First-principles data

## Al2TaScAs2 [F222]
LDA results
remark: without LO-TO splitting
highest zone-center phonon: 404 cm⁻¹

## Hg2BeSTe2 [Imm2]
RPBE+D3 results
calculated band gap: 0.00 eV

## AlWN [P4/nmm], on the lattice of TaAlN
optB88-vdW results
density of states within about 0.2 eV of the Fermi level: 0.370 states/eV per atom

## LaIr5 [P6/mmm], on the lattice of LaNi5
PBEsol results
density of states within about 0.2 eV of the Fermi level: 0.989 states/eV per atom

## SnS2, sheet
LDA results
ionization energy: 6.87 eV

## ordered W0.5Mo0.5S0.5Te1.5 [P3m1], +2.4% uniaxial strain along [1-100], other dimensions held
rVV10 results
lowest optical phonon at the zone centre (negative if imaginary): 21.67 cm⁻¹

## hexagonal MoTe2
r²SCAN+rVV10 results
calculated smallest direct gap: 1.082 eV
experiment: smallest direct gap = 1.06 eV (spectroscopic ellipsometry)

## LuYLa2O6 [P3m1], +1% uniaxial strain along [0001]
PBE results
mean transverse strain: -0.224 %